Calculated properties

With MEAM (force field), we obtain for hcp Fe (+1.5% (0001) biaxial strain, out-of-plane dimension fixed) a minimum optical phonon frequency ω_min at the Γ point (imaginary modes negative) of 126.3 cm⁻¹.

Calculations on Ge1 O8 Sn3 (I-42m) (pressure: 5 GPa) with SevenNet-l3i5 (machine-learned potential) yield a mean atomic volume of 11.0 Å³ per atom.

With PBE, we obtain for the lanthanum yttrium lutetium oxide La₂YLuO₆ (P3m1) (-2.25% (0001) biaxial strain, out-of-plane dimension fixed) (remark: doubtful) a directionally averaged hole effective mass (harmonic mean) of 1.280 mₑ.

Calculations on the magnesium zinc oxide MgZnO₂ (R-3m) (ε_biax = -1.5% in the (0001) plane) with MACE-MPA-0 (machine-learned potential) (remark: without LO-TO splitting) yield a top zone-centre optical mode of 526 cm⁻¹.

With PBEsol, we obtain for Cd1 Mn1 S1 Se1 (Cm) (+3.6% shear deformation between [010] and [001]) a max. atomic spin moment ms of 4.100 Bohr magnetons, a ΔE vs. the undeformed cell of 1.207 meV per atom and a τ of 0.447 GPa.

With PET-MAD-S 1.6 (machine-learned potential), we obtain for the scandium indium nitride ScInN₂ (P3m1) a mean atomic volume of 15.0 Å³ per atom.

Calculations on Janus SnSSe (P3m1) with LDA yield an elastic constant C33 of 40.18 GPa and an elastic constant C44 of 14.87 GPa.

Calculations on simple cubic Sn (optimized from Pm-3m input geometry) with LDA (remark: doubtful) yield a density of states within about 0.4 eV of the Fermi energy of 0.604 states/eV per atom.

With GFN1-xTB (tight binding), we obtain for W2MoReSe8 (Pmm2) (remark: doubtful: it relaxed to a cell whose proportions differ from the given one's by over 8%; without LO-TO splitting) a top zone-centre optical mode of 303 cm⁻¹.

With PBE, we obtain for Ti4Co7Ge6 (Im-3m) (at 6 GPa) a length of lattice vector a of 7.577 Å, a density ρ of 7.940 g/cm^3, an average nearest-neighbour interatomic distance of 2.440 Å, a minimum first-shell distance around Co of 2.363 Å, a maximum first-shell Co–neighbour separation r_max of 2.370 Å and a volume change of -3.150 %.

With PET-OMat-S (machine-learned potential), we obtain for SnIBr (P4/nmm) an E_f of -0.68 eV per atom.

With PBEsol, we obtain for In2Ga2Al3P7 (I-4m2) a length of lattice vector a of 3.940 Å, a unit cell dimension c of 39.04 Å, a density ρ of 3.653 g/cm^3, an average nearest-neighbour interatomic distance of 2.393 Å, a minimum first-shell distance around P of 2.370 Å and a maximum first-shell P–neighbour separation r_max of 2.516 Å.

With r2SCAN, we obtain for Ge3N4 (I-43d) a mean atomic volume of 11.3 Å³ per atom.

Experiment gives YTaO4 (P2/c) a volume of 12.25 Å³/atom (diffraction). Calculations on M-YTaO₄ (C2/c) with MACE-MPA-0+D3(BJ) (machine-learned potential) yield a mean atomic volume of 12.4 Å³ per atom.

With LDA, we obtain for Mo2 Se1 Te3 (P-6m2) a calculated Eg (direct) of 0.515 eV.

Calculations on chalcopyrite CdSiAs₂ with GLLB-SC yield a directionally averaged hole effective mass (harmonic mean) of 0.160 mₑ.

With MACE-MPA-0 (machine-learned potential), we obtain for As3 Ca1 La3 S1 (P-6m2) (remark: doubtful: the cell is unstable against strain in DFT) an elastic constant C11 of 61.60 GPa, an elastic constant C12 of 80.19 GPa, an elastic constant C13 of 20.06 GPa, an elastic constant C33 of 108.4 GPa and an elastic constant C44 of 16.86 GPa.

Calculations on intermetallic AuCuSn₂ (P3m1) (uniaxial strain ∥ [0001]: -1%) with r2SCAN yield a length of lattice vector a of 4.267 Å, a unit cell dimension c of 15.71 Å, a density ρ of 10.01 g/cm^3, an average nearest-neighbour interatomic distance of 2.652 Å, a minimum first-shell distance around Sn of 2.737 Å and a maximum first-shell Sn–neighbour separation r_max of 2.846 Å.

With GFN1-xTB (tight binding), we obtain for B2NAs (P-6m2) (remark: doubtful: it relaxed to a cell whose proportions differ from the given one's by over 8%) a mean atomic volume of 13.8 Å³ per atom.

Calculations on Ge1 Pt2 Si1 (Pmn2₁) (ε_biax = +1% in the (010) plane) with PBE yield a density of states within about 0.2 eV of the Fermi energy of 0.239 states/eV per atom.

With PBE, we obtain for the yttrium nickel aluminum sulfide Y₃NiAlS₇ (P6₃) (+2% (0001) biaxial strain, out-of-plane dimension fixed) (remark: not the ground state) a ΔE vs. the undeformed cell of 7.058 meV per atom and a mean in-plane stress (negative in compression) of 2.659 GPa.

With PBE, we obtain for an atomically thin sheet of S4 Se2 Ta3 (same cell size and shape as Mo₃Se₂S₄) an average nearest-neighbour interatomic distance of 2.472 Å, a thickness t measured between outermost atomic centres of 3.596 Å and a ⟨dNN⟩ (Ta site, 6-fold coordination) of 2.491 Å.

With PBEsol, we obtain for the bismuth thallium telluride BiTlTe₂ (I4/mcm) a calculated Eg of 0.00 eV.

Measurements on unstrained BN (hexagonal, AA' stacking, P63/mmc) find a highest zone-centre phonon of 1367 cm⁻¹ (infrared spectroscopy). Calculations on BN (P-6m2) (+1.5% biaxial strain in the (0001) plane) with vdW-DF (remark: without LO-TO splitting) yield a top zone-centre optical mode of 1260 cm⁻¹.